{"compound": "post-perovskite sodium magnesium fluoride", "system": "relaxed from Cmcm", "method": "DFT (PBEsol)", "formation energy [eV per atom]": -3.21, "expt.": "NaMgF3 (Pnma): formation enthalpy = -1716 kJ/mol (298 K)"}
{"compound": "Rb2KAlF6", "space_group": "Fm-3m, No. 225", "method": "PBEsol+D3", "formation energy [eV per atom]": -3.36}
{"compound": "indium monosulfide", "system": "2D form", "method": "DFT (LDA)", "remark": "doubtful: it includes the strain energy of another functional's geometry", "formation energy [eV per atom]": -0.54}
{"compound": "CuGaS2", "space_group": "R3m", "method": "DFT (LDA)", "formation energy [eV per atom]": -0.58}